Calculated properties

Formula; Space group; System; Functional; Remark; Result; observed
AgCu3; -; (110) film, about 8 Å thick ({100} on the underlying cubic axes), with In for the outermost Ag; SOGGA; -; density of states within about 0.2 eV of the Fermi energy 0.374 states/eV per atom; -
cubic BaSnO3; Pm-3m, #221; point defect Co_Sn, site fraction 1/8; r²SCAN+rVV10; -; "total spin magnetic moment of the cell 5 μB; largest atomic spin magnetic moment 3.240 μB"; -
Cr2Rh3Zn; P4/mmm, #123; -; DFT-HSE06; -; computed band gap Eg 0.0 eV; -
Hf3Ti5N8; R-3m; O substituting for N (site 3 of 4), 4.17% O; DFT-r2SCAN; -; "unit cell dimension a 3.080 Å; cell parameter along the c axis 60.34 Å; average distance from the dopant site to its 6 nearest neighbors 2.296 Å; change in cell volume per atom 0.249 %"; -
Mg5Zn; R32; (10-10) surface, 9.2 Å film; MS1; -; density of states within about 0.2 eV of the Fermi energy 0.422 states/eV per atom; -
CaMn2NAs; Cmcm; neutral Mn-on-Ca antisite, 30-atom cell; DFT-PBEsol; -; "total spin magnetic moment of the cell 5.072 μB; largest atomic spin magnetic moment 3.716 μB"; -
CaZnAs; C2/m; (010) surface, 4.2 Å film; HSE12s; -; electron affinity 2.6 eV; -
Hf4ZnAlN2; P-6m2, #187; (11-20) surface plane, 6.4 Å thick; AM05; doubtful: it includes the strain energy of another functional's geometry; surface energy γ 2.2 J m-2; -
BiSF; P6_3mc, #186; -; PET-MAD-S 1.6+D3(BJ) (machine-learned potential); -; average volume per atom 21 Å³/atom; -
BaCa2Al; P21/m; -; DFT-PBEsol; -; density of states within about 0.4 eV of the Fermi energy 1.035 states/eV per atom; -
B-Nb2O5; C2/c, #15; point defect Sc_Nb, site fraction 1/8; DFT-r2SCAN; -; "total spin magnetic moment of the cell 2 μB; largest atomic spin magnetic moment 0.658 μB"; -
CaPtPb2O6; Cmmm; neutral H interstitial, 30-atom cell, from the pure elements; DFT-r2SCAN; -; energy of formation -0.4 eV; -
CaPdNiAl5; Imm2, #44; point defect V_Ni×, supercell size: 32 atoms; r²SCAN-L; -; density of states within about 0.4 eV of the Fermi energy 0.358 states/eV per atom; -
CsAuI4O12; C2; neutral I vacancy (site 2 of 2), 36-atom cell; B3LYP; -; "computed maximum gap around the Fermi energy 3.128 eV; computed energy gap between occupied and unoccupied states 3.128 eV; total spin magnetic moment of the cell 1 μB; largest atomic spin magnetic moment 0.317 μB"; undoped CsAuI4O12 (C2): band gap = 2.6 eV
Y2NO; R-3m, #166; point defect C_N, site fraction 1/7; HSEsol; -; density of states within about 0.4 eV of the Fermi energy 0.207 states/eV per atom; -
NbCuAl; I4mm, #107; (110) surface plane, 4.1 Å thick; DFT-PBEsol; -; density of states within about 0.2 eV of the Fermi energy 0.908 states/eV per atom; -
BiSbS2I2; Pmn2_1, #31; -; r²SCAN+D3(BJ); -; me* 0.36 m0; -
BaAu3TlIn2; Pm; -; r²SCAN+D3(BJ)-ATM; -; E_form -0.5 eV atom⁻¹; -
cubic RuSe2; -; point defect Ru_Se×, supercell size: 24 atoms; DFT (LDA); -; "total spin magnetic moment of the cell 1.983 μB; largest atomic spin magnetic moment 0.963 μB"; -
Ta3GaC2; P6_3/mmc, #194; point defect V_Ga×, supercell size: 48 atoms; DFT-PBEsol; -; density of states within about 0.4 eV of the Fermi energy 0.329 states/eV per atom; -
ScZn2SbO6; R3, #146; point defect Sb_Sc×, 40-atom supercell, referenced to the pure elements; DFT-HSE06; doubtful: it includes the strain energy of another functional's geometry; energy of formation 8.0 eV; -
Zn2SiO4-V; Imma, #74; point defect Sn_Si, site fraction 1/4; DFT-r2SCAN; -; "unit cell dimension a 5.820 Å; b-axis lattice constant 11.75 Å; cell parameter along the c axis 8.460 Å; average distance from the dopant site to its 4 nearest neighbors 1.954 Å; change in cell volume per atom 4.589 %"; -
CrTiHfN3; P3m1, #156; -; DFT-r2SCAN; not the ground state; "density of states within about 0.2 eV of the Fermi energy 0.327 states/eV per atom; spin polarization near the Fermi level -6.76 %; largest atomic spin magnetic moment 2.381 μB"; -
PtGaS; P2_1, #4; (100) surface plane, 11.0 Å thick; DFT-r2SCAN; -; E_vac − E_VBM 5.2 eV; -
Rb3RhH6; Fm-3m, #225; point defect Sr_Rb (6-fold site), site fraction 1/12; WC; -; "computed maximum gap around the Fermi energy 1.954 eV; computed energy gap between occupied and unoccupied states 0.000 eV"; -
Cs2BiF6; P-3m1; (10-10) surface, 11.2 Å film; DFT (LDA); doubtful: it includes the strain energy of another functional's geometry; surface energy γ 0.2 J m-2; -
Rb2AsOF5; I4mm, #107; -; SevenNet-0 (machine-learned potential); without LO-TO splitting; maximum zone-center phonon frequency (no LO-TO splitting) 836 cm^-1; -
tetragonal KBH4; -; (100) surface plane, 7.0 Å thick; DFT-r2SCAN; -; E_vac − E_VBM 6.6 eV; -
MnAl; P4/mmm, #123; -; PBEsol+DMFT; -; "largest persistent d-electron local moment in the paramagnet 2.251 μB; maximum equal-time d-shell moment 2.753 μB"; -
β-LiFePO4; -; point defect V_O× (3-fold site), supercell size: 28 atoms; DFT-r2SCAN; -; "computed maximum gap around the Fermi energy 0.619 eV; computed energy gap between occupied and unoccupied states 0.619 eV"; -
L10 TiAl; -; point defect Mn_Al, site fraction 1/16; r²SCAN+rVV10; -; substitution energy E_sub 1.1 eV; -
MoIr2Co; Cmcm, #63; point defect V_Co×, supercell size: 32 atoms; PBEsol+DMFT; -; "largest persistent d-electron local moment in the paramagnet 0.311 μB; maximum equal-time d-shell moment 1.760 μB"; -